Q: What does PBE give for IrPtO₄ (Cmmm, orthorhombic)?
A: The volume is 11.1 Å³ per atom.

Task: estimate the PBE result for ordered GeS₀.₅Te₀.₅ (Pm, monoclinic) (-1.6% biaxial strain in the (001) plane).
Answer: volume 25.1 Å³ per atom

Task: estimate the PBE+U result for Ag₂NiInF₇ (Imma, orthorhombic).
Answer: volume 14.8 Å³ per atom

Q: What does SevenNet-0 (machine-learned potential) give for FeB-type titanium monosilicide (Pnma, orthorhombic) (-2.4% uniaxial strain along [010])?
A: The volume is 14.9 Å³ per atom.

Task: estimate the optB88-vdW result for TiRu₃O₈ (C2/m, monoclinic) (-1% uniaxial strain along [001]).
Answer: volume 10.7 Å³ per atom

Task: estimate the LDA result for wurtzite mercury telluride (-1.5% biaxial strain in the (11-20) plane).
Answer: volume 33.2 Å³ per atom
As measured, unstrained HgTe (F-43m) has a volume of 33.50 Å³/atom (diffraction).

Q: What does r2SCAN give for Nb₈Ni₂SiSb (P422, tetragonal)?
A: The volume is 16.8 Å³ per atom.

Task: estimate the PET-MAD-S 1.6 (machine-learned potential) result for Ni₂Ag₃Cu₂Ga (Pmmm, orthorhombic).
Answer: volume 13.7 Å³ per atom

Q: What does PBE give for Hf2SnSiO8 (I-4m2) (-3% biaxial strain in the (001) plane)?
A: The volume is 11.7 Å³ per atom.

Task: estimate the PET-OMat-S (machine-learned potential) result for K3Fe2Cl7 (I4/mmm).
Answer: volume 26.0 Å³ per atom

Q: What does PBE+D3(BJ) give for SbNbS₄ (Cm, monoclinic)?
A: The volume is 21.0 Å³ per atom.

Task: estimate the PET-MAD-S 1.6 (machine-learned potential) result for t-zirconium dioxide.
Answer: volume 11.3 Å³ per atom
Experiment gives it a volume of 11.16 Å³/atom (diffraction).

Q: What does PBE give for lithium manganese phosphate (I-4, tetragonal)?
A: The volume is 12.9 Å³ per atom.
Measurements on LiMnPO4 (Pnma) find a volume of 10.81 Å³/atom (diffraction).

Task: estimate the PBE result for LuIn₂Al (P4/mmm, tetragonal).
Answer: volume 22.4 Å³ per atom

Q: What does PBE give for LiFeNbO₄ (Imma, orthorhombic) (spins alternating (110) planes)?
A: The volume is 11.6 Å³ per atom.

Task: estimate the SevenNet-l3i5 (machine-learned potential) result for Cr5P4I4 (P3m1).
Answer: volume 24.1 Å³ per atom

Task: estimate the MACE-MPA-0 (machine-learned potential) result for Ta₄NiAl₁₁ (C222, orthorhombic).
Answer: volume 15.2 Å³ per atom

Q: What does PBEsol give for BaFe2HfO6 (P4/mmm)?
A: The volume is 10.5 Å³ per atom.

Task: estimate the SevenNet-l3i5 (machine-learned potential) result for Al2Cu (I4/mmm).
Answer: volume 14.5 Å³ per atom
In the lab, Al2Cu (I4/mcm) shows a volume of 14.96 Å³/atom (diffraction).

Task: estimate the PET-OMAD-S (machine-learned potential) result for HgAl₅ (P-6m2, hexagonal).
Answer: volume 17.5 Å³ per atom

Task: estimate the PBEsol result for Ca₄HfN₄ (P-1, triclinic) (-2% biaxial strain in the (100) plane).
Answer: volume 16.1 Å³ per atom

Q: What does MACE-MPA-0 (machine-learned potential) give for CoPtFe₂ (P2/m, monoclinic)?
A: The volume is 12.9 Å³ per atom.

Q: What does RPBE give for cubic perovskite lead metastannate (Pm-3m, cubic)?
A: The volume is 14.6 Å³ per atom.
In the lab, PbSnO3 (Fd-3m) shows a volume of 15.39 Å³/atom (diffraction).

Q: What does PET-OMat-S (machine-learned potential) give for ordered W₀.₁₂₅Mo₀.₈₇₅N (P-6m2, hexagonal) (+1.6% biaxial strain in the (0001) plane)?
A: The volume is 10.4 Å³ per atom.